compound  symmetry  system  functional  remark  highest zone-center phonon frequency [cm-1]  measured
Cd3Zn2Se4Te  Cm  at 2 GPa  PBEsol  without LO-TO splitting  229  -
LaS$_{2}$  C2/m, no. 12  -  HSE12  without LO-TO splitting  489  -
HfTiN2S  I4mm  +1% biaxial strain in the (001) plane  PET-OMAD-S (machine-learned potential)  without LO-TO splitting  647  -
B2 MnRh  -  -  CHGNet 0.3.0 (machine-learned potential)  without LO-TO splitting  128  -
ZrSnO$_{4}$  I$\bar{4}$m2, no. 119  biaxially strained by +2.4% in the (001) plane  rigid-ion Morse (force field)  without LO-TO splitting  787  -
AlPd$_{2}$  I4/mmm, no. 139  at the lattice parameters of AlAu$_{2}$  r2SCAN  without LO-TO splitting  186  -
LiSrP  P$\bar{6}$m2, no. 187  +2.4% (11$\bar{2}$0) biaxial strain, out-of-plane dimension fixed  CHGNet 0.3.0 (machine-learned potential)  without LO-TO splitting  360  -
rock-salt GaTe  Fm-3m  +6.75% shear strain between [001] and [110]  PET-MAD-S 1.6 (machine-learned potential)  without LO-TO splitting  81  unstrained GaTe (monoclinic layered, C2/m): highest zone-centre phonon 283 cm⁻¹ (single crystal, 300 K, micro-Raman)
TaAs  I4$_{1}$md, no. 109  -  SOGGA11  without LO-TO splitting  243  highest zone-centre phonon 260.9 cm⁻¹ (non-centrosymmetric body-centred tetragonal, single crystal, 300 K, polarized Raman scattering)
VRuIrGa  F$\bar{4}$3m, no. 216  3 GPa  MACE-MPA-0 (machine-learned potential)  without LO-TO splitting  231  -
RuNO$_{2}$F$_{6}$  Cmmm, no. 65  -  SevenNet-0+D3(BJ) (machine-learned potential)  doubtful: it relaxed to a cell whose proportions differ from the given one's by over 8%; without LO-TO splitting  2499  -
Zn3Ga3Te2SeI3  P31m  on the lattice of Hg3Ga3Te2SeI3  HSE06+D3  without LO-TO splitting  280  -